Simulation summary

## antimony oxysulfide in Cmc2₁, #36
MACE-MPA-0+D3(BJ) (machine-learned potential) results
ω_max(Γ) of the simulation cell: 505.0 1/cm

## HfRh in Pm-3m
PBEsol results
cell volume per atom: 16.8 A^3/atom
observed: volume = 16.80 Å³/atom (diffraction)

## TiNbRu₃Ag intermetallic in Amm2, #38
HISS results
calculated band gap Eg: 0.00 eV

## Mg₂Cd₃HgTe₆ (magnesium cadmium mercury telluride) in P3m1, #156
PBEsol results
average electron effective mass: 0.06 mₑ

## Ga₄P₃Sb in R3m, #160
r²SCAN results
cell volume per atom: 22.3 A^3/atom

## RbLiWO₄ (rubidium lithium tungsten oxide) in I4̄, #82, -3.6% [001] uniaxial strain, lateral dimensions fixed
HSE06 results
remark: without LO-TO splitting
highest-frequency Γ mode without LO–TO splitting: 987 1/cm

## Mn₂Fe₂PdNi intermetallic in P2/m, #10
PBEsol+SOC results
net magnetic moment μ: 2.22 μB/atom

## TaVIr₂ intermetallic in I4̄m2, #119, at the lattice parameters of TaCoIr₂
PBEsol results
D(E) averaged from about 0.2 eV below to about 0.2 eV above EF: 0.870 states/eV per atom
average Fermi velocity: 3.524 10⁵ m/s

## Rb₂AcYTe₄ (rubidium actinium yttrium telluride) in P2/m, #10
AM05+SOC results
calculated band gap Eg: 1.27 eV

## CaAg₃Al₂ intermetallic in Cmmm, #65
PET-OMAD-S (machine-learned potential) results
remark: without LO-TO splitting
highest-frequency Γ mode without LO–TO splitting: 382 1/cm

## Na₂PdS₂ (sodium palladium sulfide) in Immm, #71
r²SCAN results
lowest optical phonon frequency at Γ (imaginary shown as negative): 103.5 1/cm
mean high-frequency relative permittivity: 6.224
n_avg (long-wavelength limit, mean over directions): 2.495

## AZTS in I4̄, #82
LDA results
ω_max(Γ) of the simulation cell: 336.4 1/cm

## LaAuSe₂ (lanthanum gold selenide) in C2/m, #12, at the lattice parameters of LaAuS₂
DD-PBE0 results
calculated smallest direct gap: 1.995 eV

## MgBeSn₂P₂As₂ in P1, #1
PET-OMat-S (machine-learned potential) results
K0: 57 GPa

## Al₄As₃Bi in P4̄3m, #215
PET-OMAD-S (machine-learned potential) results
polycrystalline longitudinal elastic wave velocity vl: 4.675 km/s
transverse elastic wave velocity in the polycrystal: 2.577 km/s
elastic-constant Debye temperature TD: 292.7 K

## yttrium orthoniobate in C2/m, #12
PBEsol results
cell volume per atom: 15.1 A^3/atom
observed: YNbO4 (C2/c): volume = 12.36 Å³/atom (diffraction)